{"compound": "RbCdSbBr2Cl4", "space_group": "C2, no. 5", "method": "DFT-PBEsol", "static dielectric constant": 10.9}
{"compound": "RbKCaSnO4", "space_group": "P2/m", "system": "-3% biaxial strain in the (001) plane", "method": "DFT-PBEsol", "static dielectric constant": 10.5}
{"compound": "SnCd4Se5", "space_group": "I-4, no. 82", "system": "+3% biaxial strain in the (001) plane", "method": "DFT-r2SCAN", "static dielectric constant": 12.3}
{"compound": "RbCu3SSe", "space_group": "P3m1, no. 156", "method": "DFT-PBEsol", "static dielectric constant": 7.8}
{"compound": "CaSb2HfO6", "space_group": "R3, no. 146", "system": "on the lattice of CaSb2TiO6", "method": "DFT-r2SCAN", "static dielectric constant": 10.0}
{"compound": "CsAgBr2", "space_group": "P4/nmm, no. 129", "method": "DFT-r2SCAN", "static dielectric constant": 8.0}
{"compound": "Zr2Pt2PbSn", "space_group": "R3m, no. 160", "method": "DFT-r2SCAN", "remark": "doubtful", "static dielectric constant": 20.9}
{"compound": "Pb2O3", "space_group": "P21/c, no. 14", "system": "at 8 GPa", "method": "DFT-r2SCAN", "static dielectric constant": 29.0, "lab value": "Pb2O3 (P21/c) at ambient pressure: static permittivity = 15 (powder, 300 K, dielectric measurement)"}
{"compound": "Ga2SeS2", "space_group": "Imm2", "method": "DFT-r2SCAN", "remark": "doubtful", "static dielectric constant": 9.4}
{"compound": "BaNbSbO6", "space_group": "Cm, no. 8", "method": "DFT-PBEsol", "static dielectric constant": 14.0}
{"compound": "Mg2SnSiP4", "space_group": "I-4, no. 82", "method": "DFT-PBEsol", "static dielectric constant": 11.8}
{"compound": "K3La2YTe6", "space_group": "C2/m, no. 12", "method": "DFT-PBEsol", "static dielectric constant": 13.2}
{"compound": "YAlF6", "space_group": "Fm-3m, no. 225", "system": "+3% biaxial strain in the (001) plane, other dimensions held", "method": "DFT-PBEsol", "static dielectric constant": 6.1}
{"compound": "N2H8AtCl", "space_group": "F-43m, no. 216", "method": "r2SCAN+D4", "static dielectric constant": 10.1}
{"compound": "dolomite-type SrMgC2O6", "system": "+1% biaxial strain in the (0001) plane", "method": "DFT-r2SCAN", "static dielectric constant": 8.9}
{"compound": "ZnTe", "space_group": "I4/m, no. 87", "method": "DFT-r2SCAN", "static dielectric constant": 9.5, "lab value": "ZnTe (zincblende): static permittivity = 10.1 (clamped)"}
{"compound": "CsClF6", "space_group": "R-3, no. 148", "method": "r2SCAN+D3(BJ)-ATM", "static dielectric constant": 8.3}
{"compound": "BeZn4SeTe4", "space_group": "Imm2, no. 44", "method": "DFT-r2SCAN", "static dielectric constant": 10.3}
{"compound": "RbScC2O6", "space_group": "R-3", "method": "DFT-r2SCAN", "static dielectric constant": 7.8}
{"compound": "K2PdSe2", "space_group": "Cmc21, no. 36", "system": "on the lattice of K2PdS2", "method": "DFT-PBEsol", "static dielectric constant": 8.9}
{"compound": "H4PbNCl3", "space_group": "R3, no. 146", "system": "+1.12% shear strain between [1-100] and [0001]", "method": "DFT-PBEsol", "static dielectric constant": 15.4}
{"compound": "ordered CdSe0.125Te0.875", "space_group": "P-4m2, no. 115", "method": "DFT-PBEsol", "remark": "doubtful: two programs disagree under PBEsol", "static dielectric constant": 12.1}
{"compound": "3R-CuGaO2", "method": "DFT-r2SCAN", "static dielectric constant": 9.8}
{"compound": "CdAl4As4Se", "space_group": "R3m, no. 160", "method": "DFT-PBEsol", "static dielectric constant": 11.6}
{"compound": "Rb6Cl2I3Br", "space_group": "C2, no. 5", "method": "DFT-PBEsol", "static dielectric constant": 7.0}
{"compound": "Cs2ZnF4", "space_group": "I4/mmm, no. 139", "method": "DFT-PBEsol", "static dielectric constant": 8.3}
{"compound": "BaMg2As2O8", "space_group": "R-3, no. 148", "method": "DFT-PBEsol", "static dielectric constant": 11.9}
{"compound": "Ca2Sn3O8", "space_group": "C2/m, no. 12", "system": "-2% uniaxial strain along [010]", "method": "DFT-PBEsol", "static dielectric constant": 9.6}
{"compound": "Cs3RbCu2As2", "space_group": "Pm, no. 6", "method": "DFT-PBEsol", "remark": "doubtful", "static dielectric constant": 13.5}
{"compound": "MgZn2SeTe2", "space_group": "Imm2, no. 44", "system": "+6.75% shear strain between [100] and [010]", "method": "DFT-r2SCAN", "static dielectric constant": 9.2}
{"compound": "CdSc2Se4", "space_group": "P-42m, no. 111", "method": "DFT-PBEsol", "static dielectric constant": 10.5}
{"compound": "Cs2SbO3F", "space_group": "I4mm, no. 107", "method": "DFT-PBEsol", "static dielectric constant": 11.0}